DFT results

## Sn2PtSSe5, sheet, +3% biaxial strain in its plane
PBE0@PBE results
remark: doubtful
E_vac − E_VBM: 6.83 eV

## Au2Cu2InAg (I4mm)
PBEsol results
mean atomic volume: 16.9 Å^3/atom

## Li2FeHfF8 (I-4)
PBE+U results
mean atomic volume: 11.0 Å^3/atom

## LaYO3 (P-3m1)
MACE-MPA-0 (machine-learned potential) results
ΔH_f: -3.60 eV per atom

## CrMnB4 (Pmmm), on the lattice of NbMnB4
r2SCAN results
magnetization M: 0.36 μB/atom

## 2H-AgInO2
MACE-MPA-0 (machine-learned potential) results
softest optical mode frequency at q = 0 (negative if unstable): 32.86 1/cm

## PdNiGe2 (Pmn21), -2.4% biaxial strain in the (010) plane
PBE results
near-Fermi-level density of states (DOS, window half-width ≈ 0.2 eV): 0.281 states/eV per atom
energy relative to the unstrained structure: 7.509 meV/atom
mean biaxial stress (tension positive): -3.159 GPa

## YAl4N5 (R-3m)
r2SCAN results
m_e*: 0.52 m0

## 2H-WS2 (P63/mmc), -1.5% uniaxial strain along [11-20]
HSE06@PBE results
calculated band-gap energy: 1.49 eV
observed: unstrained WS2 (P63/mmc): band gap 1.35 eV (indirect, bulk)

## SnGeSi2O8 (Imm2)
PBEsol results
mean atomic volume: 9.4 Å^3/atom

## rutile SnO2 (P42/mnm), -1% biaxial strain in the (001) plane
GLLB-SC results
hole effective mass m_h* harmonically averaged over directions: 1.866 m0

## AlB7N8 (Imm2)
GFN1-xTB (tight binding) results
remark: doubtful: it relaxed to a cell whose proportions differ from the given one's by over 8%
calculated minimum direct band gap: 0.964 eV

## InB2Sb3 (P3m1)
PET-OMat-S (machine-learned potential) results
ΔH_f: 0.39 eV per atom

## NaFeN (P63mc)
PBE results
mean atomic volume: 12.9 Å^3/atom

## BaPtP (P213), +3% uniaxial strain along [111]
PBEsol results
unit-cell edge length a: 6.553 Å
crystallographic density D_x: 8.587 g cm⁻³
avg. NN distance r_NN: 2.613 Å
minimum first-shell coordination distance d_min of P: 2.352 Å
maximum distance from P to its first-shell neighbors: 2.377 Å
⟨ε_⊥⟩: -0.865 %
observed: unstrained BaPtP (cubic LaIrSi-type, P213): a = 6.533 Å (300 K, powder X-ray diffraction)

## TiSnS4 (P3m1)
HSE06 results
calculated band-gap energy: 1.11 eV